wolframite InTaO4 in P2/c by r2SCAN, harmonic => min ω_opt(Γ) (r2SCAN, < 0 if imaginary) 108 1/cm, r2SCAN frequency of the highest-lying Γ phonon before the LO-TO correction 820 1/cm, ω_min at cell-doubling q-points (r2SCAN, negative if imaginary) 64 1/cm, frequency of the leading phonon instability in r²SCAN (negative, 0 if no mode is unstable) 0 1/cm, ω_max (r2SCAN) 823 1/cm, average phonon frequency ⟨ω⟩ calculated with r2SCAN 366 1/cm [measured: highest zone-centre phonon = 829 cm⁻¹ (powder, Raman scattering)]
BeSiAsP in Cc, #9 by HSE => E_form -0.37 eV per atom
MnFe3Si4 in R3, #146 by GGA-PBEsol (remark: the magnetic order is undecided) => magnetic moment 0.11 μB per atom
Chevrel-type CdMo6Se8 by r²SCAN => E_form -0.60 eV per atom